Relaxed structures from a DFT study of Mo on Al's site in LaAlO3 (R-3c)

They can include metastable forms and reference structures, such as a clean host or a free molecule. Learned potentials proposed many of the starting structures, and made any amorphous part.

A periodic cell (Al15La16MoO48, charge -2, net moment 1 μB), relaxed in DD-RSH-CAM:
80
Lattice="-5.3688 3.0997 8.7405 -5.3688 -3.0997 -8.7405 0 -6.1993 8.7405" pbc="T T T"
La -5.381 -3.075 -5.711
O -5.212 -4.657 -3.297
O -6.758 -2.433 -3.299
O -4.055 -2.199 -3.244
Al -5.356 -3.121 -2.221
O -6.66 -4.007 -1.14
O -3.964 -3.763 -1.095
La -7.994 -1.599 -1.068
O -5.509 -1.574 -1.098
La -2.722 -1.521 -1.056
La -5.386 -6.257 -1.038
O -6.775 -5.588 1.019
O -2.475 -3.044 1.002
O -5.041 -7.556 1.146
O -7.783 -3.166 1.137
La -5.358 -3.105 1.085
O -9.305 -1.122 1.081
O -4.2 -0.942 1.134
O -6.769 -0.617 1.07
O -1.702 -0.512 1.135
O -4.069 -5.157 1.185
Al -5.359 -6.138 2.209
Al -7.994 -1.586 2.202
Al -2.738 -1.553 2.194
O -6.666 -7.157 3.194
O -3.919 -2.563 3.242
O -1.224 -2.158 3.209
O -8.262 0.022 3.226
La -8.105 -4.686 3.275
La -2.624 -4.674 3.279
O -5.646 -4.641 3.281
O -9.255 -2.516 3.325
O -6.582 -2.112 3.291
La -5.377 0.061 3.274
O -3.973 -6.756 3.378
O -2.929 -0.051 3.369
Al -5.369 -3.099 4.359
O -7.803 -6.148 5.346
O -6.764 0.555 5.342
La -5.357 -6.258 5.448
O -4.154 -4.084 5.425
O -1.48 -3.688 5.4
O -5.091 -1.557 5.438
La -8.112 -1.529 5.444
La -2.631 -1.516 5.445
O -2.477 -6.223 5.497
O -9.511 -4.043 5.517
O -6.817 -3.634 5.476
O -4.068 0.953 5.525
Al -7.992 -4.646 6.525
Al -2.75 -4.612 6.518
Al -5.378 -0.062 6.511
O -6.67 -1.041 7.536
O -9.008 -5.697 7.589
O -3.973 -5.583 7.646
O -6.528 -5.254 7.581
La -5.381 -3.093 7.637
O -2.961 -3.029 7.58
O -5.696 1.354 7.576
O -1.456 -5.073 7.655
O -8.261 -3.157 7.72
O -3.966 -0.61 7.703
Al -5.369 -6.199 8.729
Al -8.054 -1.551 8.73
Al -2.686 -1.55 8.73
La -8.015 -4.679 9.776
O -5.229 -4.628 9.818
La -2.743 -4.606 9.79
O -6.774 -2.435 9.817
La -5.355 0.05 9.762
O -4.082 -2.188 9.86
Al -5.381 -3.081 10.943
O -6.684 -4.003 11.961
O -3.976 -3.768 12.015
O -5.524 -1.541 12.015
Al -8.052 -4.649 13.101
Al -2.684 -4.649 13.1
Al -5.368 -0.001 13.102
La -5.353 -3.124 14.453
Mo -5.365 -3.092 17.458

A periodic cell (Al15La16MoO48, charge -3), relaxed in DD-RSH-CAM with forces of up to 0.11 eV/Å left:
80
Lattice="-5.3688 3.0997 8.7405 -5.3688 -3.0997 -8.7405 0 -6.1993 8.7405" pbc="T T T"
La -5.379 -3.092 -5.677
O -5.234 -4.643 -3.308
O -6.759 -2.424 -3.31
O -4.072 -2.208 -3.278
Al -5.365 -3.1 -2.217
La -5.363 -6.217 -1.054
O -6.667 -3.978 -1.138
O -3.977 -3.776 -1.106
O -5.492 -1.557 -1.109
La -8.06 -1.563 -1.049
La -2.679 -1.524 -1.049
O -6.783 -5.576 1.013
O -2.488 -3.079 1.009
O -6.799 -0.617 1.036
O -5.053 -7.557 1.114
O -7.799 -3.163 1.14
La -5.364 -3.102 1.078
O -9.382 -1.136 1.106
O -4.201 -0.947 1.143
O -1.654 -0.577 1.125
O -4.078 -5.168 1.168
Al -5.361 -6.141 2.194
Al -8.011 -1.584 2.193
Al -2.733 -1.568 2.19
O -6.646 -7.166 3.192
O -3.91 -2.576 3.239
O -1.219 -2.164 3.207
O -8.273 0.02 3.214
La -8.122 -4.7 3.285
La -2.608 -4.686 3.288
O -5.652 -4.64 3.265
O -9.246 -2.51 3.339
O -6.569 -2.096 3.265
La -5.373 0.087 3.281
O -3.968 -6.757 3.363
O -2.914 -0.059 3.363
Al -5.368 -3.098 4.345
O -7.808 -6.146 5.349
O -6.78 0.544 5.35
O -4.165 -4.094 5.417
O -1.489 -3.684 5.378
O -6.822 -3.625 5.442
O -5.089 -1.561 5.419
La -8.118 -1.534 5.447
La -5.352 -6.26 5.455
O -2.505 -6.218 5.517
O -9.495 -4.006 5.525
La -2.637 -1.506 5.45
O -4.073 0.931 5.538
Al -7.961 -4.618 6.522
Al -2.757 -4.588 6.52
Al -5.388 -0.098 6.52
O -6.459 -5.234 7.528
O -2.984 -2.981 7.535
O -6.682 -1.106 7.506
La -5.37 -3.101 7.64
O -8.878 -5.603 7.688
O -3.938 -5.561 7.678
O -1.477 -4.919 7.712
O -8.236 -3.134 7.711
O -3.975 -0.626 7.707
O -5.77 1.182 7.698
Al -5.359 -6.194 8.721
Al -8.055 -1.56 8.721
Al -2.692 -1.543 8.72
La -8.044 -4.667 9.77
O -5.231 -4.642 9.824
La -2.693 -4.622 9.774
O -6.769 -2.434 9.821
O -4.083 -2.206 9.848
La -5.379 -0.006 9.78
Al -5.374 -3.101 10.954
O -6.695 -4.008 11.95
O -3.945 -3.793 11.976
O -5.505 -1.522 11.976
Al -8.044 -4.645 13.104
Al -2.692 -4.644 13.102
Al -5.367 -0.012 13.103
La -5.351 -3.109 14.676
Mo -5.365 -3.097 17.344
